ScZr2 (R-3m, no. 166), spin-orbit: if heavy by isotropic Eliashberg theory in r²SCAN -> Tc (isotropic Migdal–Eliashberg) 8.1 K
MgTiTeO6 (P42nm), temperature: 300 by Boltzmann equation in PET-MAD, on a structure that the potential relaxed and DFT didn't -> coherence fraction κC/κL at room temperature (MLIP, BTE) 3.64 %, 4-phonon scattering normalised by total scattering for heat-transporting modes at room temperature (phonon Boltzmann equation, MLFF) 2.5 %, κ-weighted median phonon MFP (MLIP, BTE, 300 K) 59.0 nm, BTE-calculated a-axis lattice thermal conductivity κL at room temperature using a machine learning potential (MLP) 13.37 W m⁻¹ K⁻¹, κL along b at room temperature (BTE, MLIP) 13.37 W m⁻¹ K⁻¹, κL,c(300 K) from MLIP + phonon BTE 13.57 W m⁻¹ K⁻¹
NaTaO2 (P-6m2, no. 187), (10-10)-oriented surface by r²SCAN (remark: may be polar) -> surface energy γ 1.74 J/m²
La3Mo4O12 (P1, no. 1) by r²SCAN+U -> largest local moment 1.61 μB, volume magnetization μ0M 0.00 T, min(E_non-FM) − EFM -55 meV per magnetic atom
PtSiS (Pca2_1, no. 29), temperature: 300 by r²SCAN+rVV10 -> lattice thermal conductivity κL in the c direction at room temperature from the phonon BTE with the r2SCAN functional 42.88 W m⁻¹ K⁻¹
CrWO4 (Cmmm, no. 65) by r²SCAN+U -> modulus of elasticity in shear 124 GPa, Young's modulus (Y) 318 GPa
IrSi (iridium monosilicide) (P2_13, no. 198) by r²SCAN -> theoretical energy gap 0.00 eV
Li3CdZn2In3As3P3 (Pmm2, no. 25) by r²SCAN -> ΔEf -0.47 eV per atom
Ba2GaTaO6 (Fm-3m) by HSE06 -> magnetization M 0.00 μB/atom
ordered Mg0.5Zn0.5O (P-4m2, no. 115) by DD-r²SCANH with spin-orbit coupling -> theoretical energy gap 5.13 eV [expt.: Mg0.5Zn0.5O (alloy): band gap 4.5 eV (film)]
LiMoOBr2F3 (P-1, no. 2), (1-20)-oriented surface by r²SCAN+rVV10 -> surface energy γ 0.17 J/m²
TiSn3O8 (Pc, no. 7), start: r²SCAN, carriers: electrons by G0W0@r²SCAN, with spin-orbit coupling where it matters, at 300 K -> conduction-band density of states mass from G₀W₀ 0.51 m₀
Hg2GaSCl2 (C2/m, no. 12), (110)-oriented surface by r²SCAN -> surface energy γ 0.18 J/m²
PaSi3 (Pm-3m) by PBEsol -> cell volume per atom 16.9 Å^3/atom
Sr3WO6 (P21/c) by r²SCAN -> cell volume per atom 14.8 Å^3/atom
LiCuMn5Te8 (P3m1, no. 156), wavelength: 633, thickness: 10 by r²SCAN, for the best-conducting or the mean polarisation (remark: above a zero of ε1 at 1.58 eV that is too damped to count) -> lowest plasmon energy ħω_p (highest-conductivity or averaged polarization) 16.14 eV
K2TaSbO6 (P4/mmm, no. 123) by G0W0@r²SCAN, with spin-orbit coupling where it matters, averaged at 300 K, over all directions -> average electron effective mass (G0W0) 0.27 m₀
NaIn5Te8 (I-4m2, no. 119) by r²SCAN+rVV10 -> cell volume per atom 36.2 Å^3/atom
Ta2Ru4ZnSn (R-3m, no. 166) by HSE06, harmonic -> centroid of the Sn partial vibrational density of states (VDOS) in HSE06 181 cm^-1
ZnBe26O27 (F-43m, no. 216) by HSE06 -> theoretical energy gap 8.35 eV
MoSiSe2S2 (P3m1, no. 156) by HSE06 -> theoretical Eg^dir 1.53 eV
NaCaCu2Sb2 (P4mm, no. 99) by r²SCAN+rVV10 -> cell volume per atom 22.0 Å^3/atom
Ba2BiAlTe3Se2 (P21/c) by r²SCAN -> ΔEf -1.34 eV per atom
zircon-type yttrium orthovanadate by r²SCAN, quasi-harmonic to first order -> r2SCAN-calculated average linear thermal expansivity at room temperature 3.5 10⁻⁶/K, average linear thermal expansion coefficient from 300 to 1000 K calculated with r2SCAN 4.5 10⁻⁶/K, Grüneisen γ (300 K, r²SCAN) 0.62, thermal pressure coefficient αK_T at room temperature calculated with r²SCAN 1.43 MPa/K [expt.: linear thermal expansion coefficient 7.3 10⁻⁶/K]
Al2SiO5 (I4_1/amd, no. 141), temperature: 300 by Boltzmann equation in the hybrid HSE06 -> average κL at room temperature (HSE06, BTE) 18.02 W m⁻¹ K⁻¹, κL along the lowest-κL direction (HSE06, 300 K) 9.10 W m⁻¹ K⁻¹, anisotropy factor κ_lat(max)/κ_lat(min) at room temperature from the BTE with the HSE06 hybrid functional 2.47, mean relative phonon linewidth at room temperature (BTE, HSE06) 1.65 %, off-diagonal fraction κOD/κL at room temperature from phonon Boltzmann transport at the HSE06 level 5.61 % [expt.: Al2SiO5 (sillimanite, Pnma): thermal conductivity 9.09 W/(m K) (polycrystal, 298 K)]
Zr2NbAl (Cmcm, no. 63) by r²SCAN -> magnetization M 0.00 μB/atom
rock salt scandium arsenide (Fm-3m, no. 225) by r²SCAN -> cell volume per atom 20.5 Å^3/atom [expt.: volume 20.39 Å³/atom (diffraction)]
ZnAl2SnSb4 (I-4, no. 82) by r²SCAN -> calculated density 4.94 g/cm^3, E_coh per atom 2.93 eV per atom
Ni6Be5Zn3 (P4/mmm) by r²SCAN -> resistivity ρ at 300 K 6.7 μΩ·cm
infinite-layer CaCuO2, gap: HSE06, wavelength: 332, period: 91, width: 27, height: 136 by r²SCAN+U with the gap of HSE06, with independent particles -> n_film(332 nm) 2.81, thin-film extinction coefficient (k) at λ = 332 nm 1.45
LaTcO5 (I4_1/amd, no. 141), pH: 7 by a Pourbaix diagram (r²SCAN, with tabulated energies of ions and oxides) -> energy above the Pourbaix hull at pH = 7 and E = 1.23 V 0.23 eV per atom, mole fraction of constituent elements other than O and H leached or evolved as gas at 1.23 V, pH 7 100 %, PBR based on oxygen-containing solid products (pH 7, 1.23 V) 0.0
CsSn3SiB7N7F11 (P1, no. 1) by HSE06 -> static εr 7.6